MnCoP (Pnma, #62), -2.25% biaxial strain in the (001) plane by DFT (PBE) -> net magnetic moment 0.97 μB/atom; vs experiment: unstrained MnCoP (Pnma): saturation moment per atom = 1 μB (approximate)
iron (Fe) (I4/mmm, #139), +6.75% shear strain between [100] and [001] by SCAN -> net magnetic moment 0.00 μB/atom; vs experiment: Fe (bct, I4/mmm): saturation moment per atom = 2.2 μB (40 K, 0.8 nm film on MgO(001), Au capped, polarised neutron reflection)
chromium niobate (CrNbO4) (I-4m2, #119), +0.5% biaxial strain in the (110) plane by r2SCAN meta-GGA -> net magnetic moment 0.50 μB/atom
ordered TiCl1.5I1.5 (Pm, #6), +1.5% uniaxial strain along [010] by PBE+D3(BJ) -> net magnetic moment 0.01 μB/atom
Fe2CoPt2Ni3 (Pmm2, #25) by DFT (PBEsol) -> net magnetic moment 1.31 μB/atom
β-NiMn by r2SCAN meta-GGA -> net magnetic moment 2.37 μB/atom
Co3Au3Sn2 (P-6m2, #187), +3% biaxial strain in the (0001) plane by DFT (PBEsol) -> net magnetic moment 0.39 μB/atom
RuCo3Si4 (R3, #146), -2% biaxial strain in the (0001) plane by DFT-LDA -> net magnetic moment 0.04 μB/atom
MnCoNi4Al4 (P4mm, #99) by DFT (PBE) -> net magnetic moment 0.45 μB/atom
Mn4N (Pm-3m), +2.4% biaxial strain in the (111) plane by DFT (PBE) (remark: doubtful) -> net magnetic moment 0.29 μB/atom; vs experiment: unstrained Mn4N (Pm-3m): saturation moment per atom = 0.24 μB (net moment per unit cell of Mn4N)
CoPd (R-3m, #166), +2.25% uniaxial strain along [0001] by DFT (PBEsol) -> net magnetic moment 1.09 μB/atom; vs experiment: unstrained CoPd (alloy, Fm-3m): saturation moment per atom = 1.165 μB (magnetic induction)
Mn3InO6 (R3, #146) by DFT-LDA (remark: not the ground state) -> net magnetic moment 1.20 μB/atom
PtNi2 (P-3m1, #164) by DFT (PBEsol) -> net magnetic moment 0.56 μB/atom
SrLa2Cr2O7 (I4/mmm, #139) by PBE+U -> net magnetic moment 0.00 μB/atom
Fe7Ni (C2/m), +2% biaxial strain in the (001) plane, other dimensions held by DFT-LDA -> net magnetic moment 1.92 μB/atom
cubic SRO by DFT (PBEsol) (remark: not the ground state) -> net magnetic moment 0.31 μB/atom; vs experiment: SrRuO3 (Pnma): net moment = 0.324 μB/atom (roughly, extrapolated to 0 K, by SQUID magnetometry, on a single crystal)
LiMn2S4 (Fd-3m, #227) by r2SCAN meta-GGA -> net magnetic moment 1.00 μB/atom
tetragonal Ba-122 by r2SCAN meta-GGA -> net magnetic moment 0.00 μB/atom
Cs4GaVAs4 (I222, #23) by DFT-LDA -> net magnetic moment 0.01 μB/atom
CoNiCu2 (Pmm2), +1.5% uniaxial strain along [001] by DFT-LDA -> net magnetic moment 0.50 μB/atom
ZrVSe4 (Pc, #7) by DFT-LDA -> net magnetic moment 0.17 μB/atom
MnZnS2 (Cm, #8), +2% biaxial strain in the (010) plane by DFT-LDA -> net magnetic moment 0.00 μB/atom
Ba2FeNbO6 (P4/mmm) by HSE06 hybrid DFT -> net magnetic moment 0.50 μB/atom
Li3Ru3PdO8 (R-3m, #166), on the lattice of Li3Fe3PdO8 by DFT-LDA -> net magnetic moment 0.20 μB/atom